Compound & Space group & observed & Theory & Remark & Volume per atom [Å³/atom] \\
\hline
monoclinic SnSr2Te3 & C2/c & - & GGA-PBEsol & - & 35.0 \\
CaNbBi2O8 & Cmmm & - & r²SCAN & - & 13.8 \\
monoclinic Co3MgCaO8 & Cm & - & GGA-PBEsol & - & 10.3 \\
monoclinic Li3Cs2Br5 & C2/m & - & GGA-PBEsol & - & 30.2 \\
chalcopyrite AgAlS2 & I-42d & volume = 20.80 Å³/atom (diffraction) & GAM & - & 22.4 \\
orthorhombic Sn4RhLa2 & Amm2 & - & PET-OMat-S (machine-learned potential) & - & 27.1 \\
orthorhombic CoFe3B2 & Fmm2 & - & MACE-MPA-0 (machine-learned potential) & - & 8.9 \\
La2PuB6C3 & R-3m & - & r²SCAN & not the ground state & 12.6 \\